DFT results

Task: estimate the PET-MAD-S 1.6 (machine-learned potential) result for In2Ga3AlP6 in P3m1.
Answer: formation enthalpy -0.47 eV atom⁻¹

Q: What does PBE+U give for Sr6Y2Cr4O15 in C2, no. 5?
A: The formation enthalpy is -2.91 eV atom⁻¹.

Q: What does GGA-PBEsol give for Tl3InGa2C3 in P-62m, no. 189?
A: The formation enthalpy is 0.78 eV atom⁻¹.

Task: estimate the PET-OMat-S (machine-learned potential) result for ordered Sc0.75In0.25N in P21/m, no. 11.
Answer: formation enthalpy -1.39 eV atom⁻¹

Task: estimate the MS2 result for IrMoO5 in Pmma (remark: doubtful: it includes the strain energy of another functional's geometry).
Answer: formation enthalpy -1.35 eV atom⁻¹

Task: estimate the GGA-PBE result for VFe3N in Pm-3m (remark: doubtful).
Answer: formation enthalpy -0.08 eV atom⁻¹

Task: estimate the PET-MAD-S 1.6 (machine-learned potential) result for AsGa4AlN6 in P3m1.
Answer: formation enthalpy -0.50 eV atom⁻¹

Q: What does GGA-PBEsol give for ordered SnSe0.25Te0.75 in P4/mmm, no. 123?
A: The formation enthalpy is -0.31 eV atom⁻¹.

Q: What does GGA-PBE give for ZrSn3S6Te2 in Cm, no. 8?
A: The formation enthalpy is -0.53 eV atom⁻¹.

Q: What does rSCAN give for BiScO3 in P3m1 (remark: doubtful: it includes the strain energy of another functional's geometry)?
A: The formation enthalpy is -2.40 eV atom⁻¹.

Q: What does GGA-PBEsol give for Nb3N2 in R-3m, no. 166 (remark: doubtful: it includes the strain energy of another functional's geometry)?
A: The formation enthalpy is -1.19 eV atom⁻¹.

Task: estimate the DFT-LDA result for Cu2InAlO4 in C2/m, no. 12.
Answer: formation enthalpy -1.76 eV atom⁻¹

Q: What does GGA-PBEsol give for In2O2Te in I4/mmm, no. 139?
A: The formation enthalpy is -0.95 eV atom⁻¹.

Task: estimate the GGA-PBE result for Ca2CoGa3 in Fmmm, no. 69.
Answer: formation enthalpy -0.33 eV atom⁻¹

Q: What does optB88-vdW give for Ge3S5Se in P3m1, no. 156 (remark: doubtful: it includes the strain energy of another functional's geometry)?
A: The formation enthalpy is -0.27 eV atom⁻¹.

Q: What does PET-OMat-S (machine-learned potential) give for Sb3AgSn in Cm, no. 8?
A: The formation enthalpy is 0.18 eV atom⁻¹.

Q: What does PET-OMat-S (machine-learned potential) give for Ga4NPAs2 in R3m, no. 160?
A: The formation enthalpy is -0.18 eV atom⁻¹.

Task: estimate the GGA-PBE result for ordered GeS1.5Se0.5 in P3m1, no. 156 (remark: doubtful: it includes the strain energy of another functional's geometry).
Answer: formation enthalpy -0.16 eV atom⁻¹

Task: estimate the PET-OMat-S (machine-learned potential) result for Cd3HgSTe3 in P3m1.
Answer: formation enthalpy -0.40 eV atom⁻¹

In the lab, K2SnBr6 (P21/c) shows a formation enthalpy of -1214 kJ/mol, or -1.398 eV per atom (at 298 K, by solution calorimetry).
Task: estimate the PET-OMAD-S (machine-learned potential) result for monoclinic potassium hexabromostannate(IV).
Answer: formation enthalpy -1.32 eV atom⁻¹

Task: estimate the PW91 result for ordered GeS0.5Se0.5 in C2/m, no. 12.
Answer: formation enthalpy -0.32 eV atom⁻¹

Measurements on GaPO4 (P3121) find a formation enthalpy of -1413 kJ/mol (trigonal).
Q: What does r²SCAN give for alpha-GaPO4 in P3121 (remark: doubtful: it includes the strain energy of another functional's geometry)?
A: The formation enthalpy is -2.30 eV atom⁻¹.

Q: What does r²SCAN give for Ru3Pt in Pmm2, no. 25?
A: The formation enthalpy is 0.05 eV atom⁻¹.

Task: estimate the PBE+U result for Na7Mn5O12 in C2, no. 5.
Answer: formation enthalpy -1.90 eV atom⁻¹